Calculations on L12 Al3Li with LAK yield an a-axis length of 3.985 Å. As measured, it has a = 4.01 Å (δ' (L12)). Calculations on barite-type barium chromate(VI) with vdW-DF3-opt2 yield an a-axis length of 9.075 Å, a b of 5.499 Å and a lattice parameter c of 7.300 Å. Experiment gives BaCrO4 (Pnma) a = 9.117, b = 5.526, c = 7.335 Å (powder X-ray diffraction at ambient conditions, on the paper's own axes). With BLYP, we obtain for spinel cadmium thiochromite (Fd-3m) an a-axis length of 10.503 Å. In experiments on CdCr2S4 (Fd-3m), a = 10.21 Å (spinel). With LAK, we obtain for HgF2 (Fm-3m) an a-axis length of 5.606 Å. When HgF2 (Fm-3m) is measured, a = 5.55 Å (fluorite type (C1)). With revPBE, we obtain for zirconium nickel stannide half-Heusler an a-axis length of 6.183 Å. In experiments on it, a = 6.109 Å (neutron powder diffraction). With r2SCAN+rVV10, we obtain for karelianite (divanadium trioxide) an a-axis length of 4.941 Å and a lattice parameter c of 13.938 Å. In experiments on it, a = 4.954, c = 13.989 Å (295 K, powder XRD). With revPBE+D3, we obtain for SnP2S6 (R3) an a-axis length of 5.937 Å and a lattice parameter c of 18.590 Å. Measurements on it find a = 5.999, c = 19.424 Å (layered rhombohedral R3, hexagonal setting). Calculations on Ag5CsTe3 (P4_2/mnm) with PBE+D3 yield an a-axis length of 14.520 Å and a lattice parameter c of 4.516 Å. Measurements on it find a = 14.67, c = 4.6 Å.